Calculated properties

Compound & Symmetry & System & Functional & Remark & Result & experiment \\
\hline
C5H5ClIN & P21/m & -0.75% uniaxial strain along [001] & rVV10 & - & volume 13.8 Å³/atom & unstrained C5H5ClIN (P21/m): volume 14.63 Å³/atom (295 K, diffraction) \\
NbZrW2C4 & P2/m & cell parameters taken from HfZrW2C4 & r2SCAN+SOC & - & calculated band gap 0.00 eV & - \\
C28H20N2O2S2 & P2_1/c & at 1.5 GPa & DD-r2SCANH & - & calculated band gap 2.36 eV & - \\
K4TlInCl6 & C2/m & under biaxial strain of +1.5% in the (010) plane & CAM-B3LYP & - & calculated band gap 7.05 eV & - \\
Rb4CdCo3F12 & P1 & - & PBE+U & - & max. atomic spin moment m_s 2.790 μB & - \\
Ti2CuAl2 & R3m & +1% uniaxial strain along [0001] & r²SCAN & - & electronic density of states near the Fermi level (within about 0.2 eV) 0.698 states/eV per atom; E_strained − E_unstrained 1.223 meV per atom; longitudinal stress in uniaxial tension (+) or compression (−) 2.338 GPa & - \\
TaPd8 & I4/mmm & - & HSE06 & - & E_form -0.44 eV atom⁻¹ & - \\
Cd3Zn2Se3Te2 & R3m & at 2 GPa & PBEsol & - & electronic density of states near the Fermi level (within about 0.2 eV) 0.281 states/eV per atom & - \\
IrCu6 & C2/m & - & vdW-DF & doubtful: it includes the strain energy of another functional's geometry & E_form 0.11 eV atom⁻¹ & - \\
C2INO & P-1 & - & GW (G₀W₀@r2SCAN) & - & calculated minimum vertical band gap 4.706 eV & - \\
TaNb6 & I4/mmm & - & r2SCAN+rVV10 & - & electronic density of states near the Fermi level (within about 0.2 eV) 1.471 states/eV per atom & - \\
K2NiBr4 & I4/mmm & - & PBEsol+DMFT & - & max. long-lived d moment (PM state) 1.885 μB; maximum instantaneous local moment of a d shell 1.917 μB & - \\